* BiKO2 (space group C2/c): r2SCAN+rVV10 mean atomic volume 18 Å³ per atom [lab value: volume = 18.92 Å³/atom (diffraction)]
* Po (space group Pm-3m): r2SCAN+rVV10 mean atomic volume 36 Å³ per atom [lab value: volume = 37.43 Å³/atom (283 K, diffraction)]
* LuIrBi (space group F-43m): r2SCAN+rVV10 mean atomic volume 23 Å³ per atom
* Pt2Gd (space group Fd-3m): r2SCAN meta-GGA mean atomic volume 19 Å³ per atom [lab value: volume = 18.54 Å³/atom (diffraction)]